Calculated properties

crystal; space group; system; theory; remark; result; measured
TiSnSe; P3m1; -; PBEsol; -; N(E) within ~0.4 eV of EF 0.622 states/eV per atom; -
W6C5; C2/m; -; r2SCAN; -; N(E) within ~0.4 eV of EF 0.322 states/eV per atom; -
(10-10)-oriented Cd6Te5Se surface; P31m; 6.9 Å slab; SCAN; -; electron affinity χ 3.83 eV; -
ZrSSe; R3m; -; PBE+D2; doubtful; N(E) within ~0.2 eV of EF 0.147 states/eV per atom; -
(0001)-oriented trigonal Te surface; -; 9.9 Å slab; SevenNet-0+D3(BJ) (machine-learned potential); doubtful; specific surface energy 0.38 J m⁻²; -
(0 1 0)-oriented Ga2Al3NP4 surface; Cm; 3.7 Å slab; PBEsol; -; specific surface energy 0.73 J m⁻²; -
SrCu3Sn4O12; Im-3; Ag_{Cu} center, 1/6 substitution; PBE; doubtful; doped-site bond distance d_avg, averaged over the 4 nearest neighbours 2.156 Å; -
Li2ZnCl4; Fd-3m; -; PBE; -; mean atomic volume 20.2 Å^3/atom; volume = 19.77 Å³/atom (diffraction)
ordered PbHf0.5Zr0.5O3; Imm2; -; MACE-MPA-0 (machine-learned potential); -; formation energy from the elements -2.66 eV per atom; -
SnPtS4; C2/m; -; LDA; -; mean atomic volume 19.7 Å^3/atom; -
HfSnO4; Pmmm; -; PBEsol; -; mean atomic volume 12.3 Å^3/atom; -
(1 0 0)-oriented Lu2Pd2In surface; P4/mbm; 7.5 Å slab; PBEsol; doubtful; N(E) within ~0.2 eV of EF 0.613 states/eV per atom; -